Within r2SCAN, InCoMn in I4mm is found to have a magnetic moment of 1.7 μB per atom.

Within PBEsol, CrRh2Pb in I4/mmm (+2% biaxial strain in the (001) plane) is found to have a magnetic moment of 0.0 μB per atom.

Within HSE06, SmSF in P4/nmm is found to have a magnetic moment of 1.7 μB per atom.

Cs2MnF5 in P4/mmm (+0.5% biaxial strain in the (001) plane) was studied in LDA (remark: not the ground state), where its magnetic moment equals 0.5 μB per atom.

MnRhNiAl in Pmmm (on the lattice of MnRhNiGa) was studied in LDA, where its magnetic moment equals 1.1 μB per atom.

Within r2SCAN, Rh₂CrTe₄ in C2/m is found to have a magnetic moment of 0.6 μB per atom.

Within r2SCAN, Ni₃Fe₄Co in C2 is found to have a magnetic moment of 1.9 μB per atom.

NiPt₃ in P4/mmm (uniaxial strain ε = +0.8% along [001]) was studied in PBEsol+SOC, where its magnetic moment equals 0.3 μB per atom.

PdMnFe₂ in Fm3̄m (P = 10 GPa) was studied in PBEsol (remark: doubtful), where its magnetic moment equals 1.9 μB per atom.

IrMnP in P6̄2m was studied in r2SCAN, where its magnetic moment equals 1.2 μB per atom.

PbHgDy in F4̄3m was studied in r2SCAN, where its magnetic moment equals 1.5 μB per atom.

Within r2SCAN, CuCo3Al2 in P4/mmm (on the lattice of TiCo3Al2) is found to have a magnetic moment of 0.4 μB per atom.

Within GAM, 1:2 ordered perovskite Nb₂CoBa₃O₉ is found to have a magnetic moment of 0.2 μB per atom. Experiment gives it a saturation moment per atom of 0.1 μB (powder, in a saturating field, 0.5 K, SQUID magnetometry).

Within PBEsol+SOC, Cs2NaSmCl6 in Fm-3m (at 2 GPa) is found to have a magnetic moment of 0.5 μB per atom.

Ni₇Pt in P6̄m2 (uniaxial strain ε = +0.5% along [112̄0]) was studied in HSE06 (remark: doubtful: the cell isn't fully relaxed), where its magnetic moment equals 0.8 μB per atom.

C₄H₁₀Br₂CuN₁₀ in P1̄ (P = 4 GPa) was studied in rVV10, where its magnetic moment equals 0.0 μB per atom.

Within HLE17, Cu₃Ti₂ in P4/nmm (+2.4% (001) biaxial strain) is found to have a magnetic moment of 0.2 μB per atom.

Fe₂MnTi₃ in P4/mmm was studied in optB88-vdW (remark: doubtful), where its magnetic moment equals 0.0 μB per atom.

Within PBEsol+SOC, Pd₃V in Pm3̄m is found to have a magnetic moment of 0.3 μB per atom.

Within LDA, Ir₃FeHf₂ in Cmmm (uniaxial strain ε = +0.75% along [001]) is found to have a magnetic moment of 0.3 μB per atom.

VPd2Cu in Fmmm was studied in PBEsol (remark: doubtful: it relaxed to a cell whose proportions differ from the given one's by over 8%), where its magnetic moment equals 0.0 μB per atom.

Al₆NiRhCo₄ in Imm2 (uniaxial strain ε = +1% along [001]) was studied in HSE12s, where its magnetic moment equals 0.4 μB per atom.

Within r2SCAN, CoMg₂O₃ in Immm (remark: not the ground state; doubtful: a reported test of magnetic order or of stability may not show what is said of it) is found to have a magnetic moment of 0.0 μB per atom.

CuAg₂SrF₈ in I4̄ was studied in LDA, where its magnetic moment equals 0.1 μB per atom.